Simulation summary

## B11 TiAu
rMS-RPBEl results
formation energy from the elements: -0.5 eV/atom

## LaAl2Si2 (P-3m1)
r²SCAN results
formation energy from the elements: -0.5 eV/atom

## Cu2SiO3 (Cmc21), biaxial ε_∥ = -0.8%, (100) plane
rVV10 results
volume per atom: 13 Å³/atom

## CuCl3 (C2/m), -3.6% [001] uniaxial strain
r2SCAN+D4 results
total magnetic moment per atom: 0.0 μB per atom

## Ti4Mo3Rh (Pmmm)
DFT-LDA results
remark: doubtful: it includes the strain energy of another functional's geometry
formation energy from the elements: -0.3 eV/atom

## SrBi2O6 (P-31m), +4.5% biaxial strain in the (10-10) plane
HSE results
computed smallest direct gap: 2.834 eV
E_strained − E_unstrained: 24.03 meV per atom
⟨σ_∥⟩ (tension positive): 5.123 GPa

## Ta2PdAuAl2 (C2/m)
HSE results
formation energy from the elements: -0.4 eV/atom

## LaCuO2 (P63/mmc)
HISS results
volume per atom: 18 Å³/atom
experiment: LaCuO2 (R-3m): volume 18.10 Å³/atom (diffraction)